DFT results

Calculations on zincblende AlAs (F4̄3m, no. 216) with SCAN yield an atomic volume of 22.8 Å^3/atom. Experimentally, it has a volume of 22.67 Å³/atom (diffraction). Calculations on In₂AlAs₃ (I4̄m2, no. 119) (on the lattice of In2AlP3) with PBEsol yield a calculated energy band gap of 0.88 eV.